Volume: theory against experiment

Fe2O(PO4) (C2/c). Experiment gives 11.10 Å³/atom (diffraction). Calculations give 11.18 Å³/atom with PBE0, 11.63 Å³/atom with PBE+U, 11.18 Å³/atom with hybrid DFT (HSE06) and 11.24 Å³/atom with r2SCAN+U.

ZrTe3O8 (Ia-3). Measurements give 15.06 Å³/atom (293 K, diffraction). Calculations give 14.91 Å³/atom with r2SCAN+D3, 15.72 Å³/atom with hybrid DFT (HSE06), 17.37 Å³/atom with BLYP, 13.91 Å³/atom with DFT (LDA), 16.34 Å³/atom with DFT (PBE), 15.4 Å³/atom with DFT (r2SCAN), 15.22 Å³/atom with r2SCAN0 and 14.91 Å³/atom with DFT (PBEsol).

C6H12N2O8S3Zn (P21). Measurements give 10.40 Å³/atom (291 K, diffraction). Calculations give 9.75 Å³/atom with r2SCAN+rVV10.

Ca3BN3 (P4/mmm). Experiment gives 14.78 Å³/atom (diffraction). Calculations give 14.27 Å³/atom with DFT (PBEsol), 14.58 Å³/atom with DFT (r2SCAN), 14.43 Å³/atom with r2SCAN+rVV10, 14.66 Å³/atom with hybrid DFT (HSE06), 13.9 Å³/atom with DFT (LDA), 14.31 Å³/atom with WC, 14.88 Å³/atom with DFT (PBE) and 14.63 Å³/atom with PBE+rVV10L.

Ti4Fe2O (Fd-3m). Measurements give 12.82 Å³/atom (diffraction). Calculations give 12.94 Å³/atom with DFT (r2SCAN) and 13.31 Å³/atom with hybrid DFT (HSE06).

Gd2(C2O4)(HPO3)2·4H2O (P-1). Experiment gives 10.83 Å³/atom (296 K, diffraction). Calculations give 10.66 Å³/atom with DFT (r2SCAN).

Ag2BiO3 (Pc). In the lab it is 14.99 Å³/atom (diffraction). Calculations give 15.28 Å³/atom with hybrid DFT (HSE06), 15 Å³/atom with DFT (PBEsol), 15.95 Å³/atom with SevenNet-0 (machine-learned potential), 15.89 Å³/atom with MACE-MPA-0 (machine-learned potential), 15.22 Å³/atom with DFT (r2SCAN) and 15.11 Å³/atom with r2SCANh.

HgIn2Se4 (I-4). In the lab it is 28.00 Å³/atom (diffraction). Calculations give 28.87 Å³/atom with r2SCAN+D4, 29.42 Å³/atom with DFT (r2SCAN), 29.01 Å³/atom with SCAN, 28.63 Å³/atom with PET-MAD-S 1.6+D3(BJ) (machine-learned potential), 28.18 Å³/atom with DFT (PBEsol), 29.47 Å³/atom with PBE0, 26.95 Å³/atom with DFT (LDA) and 30.48 Å³/atom with DFT (PBE).

margarosanite (Ca2PbSi3O9). Measurements give 13.24 Å³/atom (diffraction). Calculations give 12.91 Å³/atom with r2SCAN+rVV10 and 13.13 Å³/atom with DFT (r2SCAN).

MnFeF5·2H2O (Imma). Measurements give 10.67 Å³/atom (diffraction). Calculations give 10.56 Å³/atom with r2SCAN+U.

TmCuS2 (Pnma). In the lab it is 20.40 Å³/atom (diffraction). Calculations give 19.94 Å³/atom with DFT (r2SCAN), 19.98 Å³/atom with r2SCANh and 19.68 Å³/atom with r2SCAN+rVV10.

Gd6Co2Ga (Immm). Measurements give 24.62 Å³/atom (diffraction). Calculations give 25.4 Å³/atom with DFT (r2SCAN).